{"formula": "ilmenite-type MnNiO3", "sg": "#148", "case": "-2.4% isotropic strain within the (11-20) plane", "xc": "r2SCAN meta-GGA", "remark": "doubtful", "mh* (harmonic average over directions) [m₀]": 1.566}
{"formula": "V2Ni", "sg": "#225", "case": "pressure: 3 GPa", "xc": "PET-OMat-S (machine-learned potential)", "min. optical phonon freq. at Γ (imag. as negative) [cm^-1]": 226.9}
{"formula": "AuNi3Sn4", "sg": "#51", "xc": "vdW-DF-cx", "E_form [eV atom⁻¹]": -0.15}
{"formula": "W3ReS2Se6", "sg": "#156", "xc": "PBE+D3(BJ)", "cell volume per atom [A^3/atom]": 19.0}
{"formula": "HfSi7C8", "sg": "#156", "case": "fixed GeSi7C8 cell", "xc": "GGA-PBE", "theoretical band gap [eV]": 1.17}
{"formula": "Si2N2O", "sg": "Cmc21", "xc": "r2SCAN meta-GGA", "theoretical band gap [eV]": 5.50}
{"formula": "Mo4GaSe8", "sg": "F-43m", "case": "-0.8% biaxial strain in the (001) plane", "xc": "DFT-LDA", "remark": "doubtful", "electronic DOS in a window of about ±0.4 eV centered on the Fermi energy [states/eV per atom]": 0.387}
{"formula": "WMoS3O", "sg": "#1", "xc": "DFT-LDA", "remark": "doubtful: the cells may differ in a second way, such as a distortion that only some of them made, so their differences needn't come from the stated change", "electronic DOS in a window of about ±0.4 eV centered on the Fermi energy [states/eV per atom]": 0.341}
{"formula": "TaRuRhAl", "sg": "#99", "xc": "GGA-PBE", "remark": "doubtful: it includes the strain energy of another functional's geometry", "E_form [eV atom⁻¹]": -0.64}
{"formula": "WTaS3Se", "case": "2D sheet", "xc": "r2SCAN meta-GGA", "remark": "doubtful", "work function φ [eV]": 5.94}
{"formula": "MoWS3Se", "sg": "#156", "xc": "PBE+D3(BJ)", "density [g/cm³]": 7.019, "average nearest-neighbor distance ⟨dNN⟩ [angstrom]": 2.425, "cell parameter a [angstrom]": 3.181, "unit cell dimension c [angstrom]": 12.28, "mean Mo-site bond distance (CN = 6) [angstrom]": 2.457}
{"formula": "zinc-blende GaP", "sg": "#216", "case": "+1% isotropic strain within the (110) plane", "xc": "GW (G₀W₀@PBE)", "theoretical band gap [eV]": 1.98, "experiment": "unstrained GaP (zincblende, F-43m): band gap 2.25 eV (indirect)"}
{"formula": "InAl3P2As2", "sg": "#156", "xc": "GGA-PBEsol", "remark": "doubtful", "static εr": 12.1}
{"formula": "Cu2MgHfS4", "sg": "#164", "xc": "MACE-MPA-0 (machine-learned potential)", "remark": "without LO-TO splitting", "highest phonon wavenumber at q = 0 (without LO–TO splitting) [cm^-1]": 459}
{"formula": "ordered W0.75Mo0.25O3", "sg": "#99", "case": "pressure: 8 GPa", "xc": "GGA-PBE", "remark": "doubtful", "mh* (harmonic average over directions) [m₀]": 1.621}
{"formula": "VAsO5", "sg": "#2", "xc": "vdW-DF2", "cell volume per atom [A^3/atom]": 15.8, "experiment": "VAsO5 (P21/c): volume 11.92 Å³/atom (298 K, diffraction)"}
{"formula": "BaSr2O3", "sg": "#164", "case": "-3% strain along [0001], no Poisson relaxation", "xc": "SevenNet-l3i5 (machine-learned potential)", "remark": "without LO-TO splitting", "highest phonon wavenumber at q = 0 (without LO–TO splitting) [cm^-1]": 410}
{"formula": "TiWO5", "sg": "#107", "xc": "GGA-PBE", "theoretical band gap [eV]": 0.75}
{"formula": "GaBP2", "sg": "#156", "xc": "GGA-PBEsol", "cell volume per atom [A^3/atom]": 15.6}
{"formula": "ordered GaSe0.5S0.5", "sg": "#187", "xc": "SevenNet-0+D3(BJ) (machine-learned potential)", "E_form [eV atom⁻¹]": -0.64}
{"formula": "Mo3AlC2", "sg": "P63/mmc", "xc": "GGA-PBEsol", "cell parameter a [angstrom]": 3.029, "unit cell dimension c [angstrom]": 18.41, "density [g/cm³]": 7.693, "average nearest-neighbor distance ⟨dNN⟩ [angstrom]": 2.214}
{"formula": "Na4TiP2O9", "sg": "#67", "case": "+2% strain along [001], no Poisson relaxation", "xc": "HSEsol", "theoretical band gap [eV]": 4.50}
{"formula": "PbSi7C8", "sg": "#160", "case": "-0.5% isotropic strain within the (0001) plane", "xc": "GGA-PBEsol", "εzz (z normal to the (0001) plane) [%]": 0.130}
{"formula": "MgCd2ZnO4", "sg": "#47", "case": "pressure: 3 GPa", "xc": "PET-OMat-S (machine-learned potential)", "cell volume per atom [A^3/atom]": 11.8}
{"formula": "PtCu3", "sg": "Pm-3m", "xc": "GGA-PBEsol", "theoretical band gap [eV]": 0.00, "experiment": "band gap 0 eV (ordered L1_2, metallic, no gap)"}
{"formula": "Li2SO3", "sg": "#9", "xc": "r2SCAN meta-GGA", "remark": "doubtful: it includes the strain energy of another functional's geometry", "E_form [eV atom⁻¹]": -1.91, "experiment": "Li2SO3 (phase not stated): formation enthalpy -281.3 kcal/mol (298 K)"}
{"formula": "IrCu", "sg": "#187", "xc": "r2SCAN meta-GGA", "electronic DOS in a window of about ±0.2 eV centered on the Fermi energy [states/eV per atom]": 1.129, "average Fermi velocity [10⁵ m/s]": 3.110}
{"formula": "BiSbSeTe2", "case": "2D sheet", "xc": "WC", "ionization potential (IP) [eV]": 4.45}
{"formula": "TaRuIrCo", "sg": "Pmmm", "xc": "DFT-LDA", "E_form [eV atom⁻¹]": -0.41}
{"formula": "Nb4C3Si MAX phase", "case": "-2% [0001] uniaxial strain", "xc": "SevenNet-0 (machine-learned potential)", "cell volume per atom [A^3/atom]": 12.7}
{"formula": "AgGa2As2", "sg": "#65", "xc": "r²SCAN+rVV10", "remark": "doubtful: the k-mesh, or the interpolation on it, may be too coarse", "electronic DOS in a window of about ±0.2 eV centered on the Fermi energy [states/eV per atom]": 0.394}
{"formula": "CsBiRe2O8", "sg": "#164", "case": "+3% biaxial strain parallel to (0001), zero out-of-plane strain", "xc": "GGA-PBEsol", "electronic DOS in a window of about ±0.4 eV centered on the Fermi energy [states/eV per atom]": 0.500, "E(ε) − E(0) [meV atom⁻¹]": 6.302, "mean in-plane stress σ∥ (positive = tensile) [GPa]": 1.691}